First-principles data

r2SCAN+U predicts that MnO2 in Pnma has a formation enthalpy of -1.83 eV per atom. When MnO2 (phase not stated) is measured, the formation enthalpy is -518 kJ/mol (298 K).
r2SCAN+U gives tetragonal Mo2Lu2O7 in I41/a a formation enthalpy of -2.91 eV per atom.
r2SCAN predicts that rhombohedral MnZnO3 in R3c has a maximum magnetic moment on an individual atom of 2.47 μB, a magnetisation μ0M of 0.00 T and a magnetic energy difference ΔE = E_other − EFM (lowest-energy other order) of -5.5 meV per magnetic atom.
LDA gives tetragonal CuBS2 in I-42d (compare: elements) a LDA-calculated energy gap of 1.61 eV. In the lab, it shows a band gap of 3.61 eV (powder, UV-Vis diffuse reflectance).